| Crystal | Space group | Case | Theory | Remark | Result | observed |
|---|---|---|---|---|---|---|
| MgSn6O7 | C2/m | on the lattice of MgZn6O7 | PBEsol | - | density of states within about 0.4 eV of the Fermi level 0.242 states/eV per atom | - |
| CaGe2 | P63mc | +1% biaxial strain in the (0001) plane | PET-MAD-S 1.6 (machine-learned potential) | - | volume 24 Å³/atom | - |
| ScInAlN₃ | P3̄m1 | - | PBE | - | bulk modulus 198 GPa | - |
| Sn3Ge5 | P3m1 | at 0.5 GPa | PBE | - | lowest optical phonon at the zone centre (negative if imaginary) 30.00 cm⁻¹ | - |
| MnFCl | F-43m | - | r²SCAN | not the ground state | volume 16 Å³/atom | - |
| brucite H₂MgO₂ | - | - | rVV10 | - | density 2.388 g/cm³; mean distance to the nearest neighbour 1.200 Å; lattice constant a 3.170 Å; lattice constant c 4.659 Å; mean distance from the Mg site to its 6 nearest neighbours 2.107 Å | density = 2.39 g/cm³ (brucite), a = 3.15, c = 4.783 Å (brucite, trigonal, 300 K, synchrotron powder X-ray diffraction) |
| TiCd₂ | P6₃/mmc | - | LDA | - | magnetic moment 0.4 μB/atom | - |
| Al₂Cu | P4/mmm | - | PBE | - | volume 16 Å³/atom | Al2Cu (I4/mcm): volume = 14.96 Å³/atom (diffraction) |
| HfIrSi₂ | Pmma | - | r²SCAN | - | calculated band gap 0.0 eV | - |
| ordered Ta₀.₁₂₅Nb₀.₈₇₅N | Fmm2 | - | revPBE | doubtful: it includes the strain energy of another functional's geometry | formation energy -1.2 eV/atom | - |
| ScGeSbS₄ | Cmme | - | PBE | - | volume 22 Å³/atom | - |
| cubic CdTe | - | uniaxially strained by +0.5% along [001] | GW (G0W0@PBE) | - | calculated smallest direct gap 1.257 eV | unstrained CdTe (F-43m): band gap = 1.45 eV (bulk) |
| rutile ZnF2 | P42/mnm | +1.5% uniaxial strain along [001] | PBE | - | electron effective mass 0.43 m_e | - |
| LaCu₂InO₄ | C2/m | under biaxial strain of +2% in the (001) plane | PBE | - | lattice constant a 11.93 Å; lattice constant b 3.716 Å; lattice constant c 6.147 Å; density 5.552 g/cm³; mean distance to the nearest neighbour 1.958 Å; shortest distance from In to its first shell of neighbours 2.191 Å | - |
| Cs₂HfI₆ | Fm3̄m | under biaxial strain of +1% in the (110) plane | PBE | - | energy relative to the unstrained cell 0.384 meV/atom; mean in-plane stress, positive in tension 0.130 GPa | - |
| W₃MoSe₆Te₂ | Pm | - | PBE+D3(BJ) | doubtful | electron effective mass 0.63 m_e | - |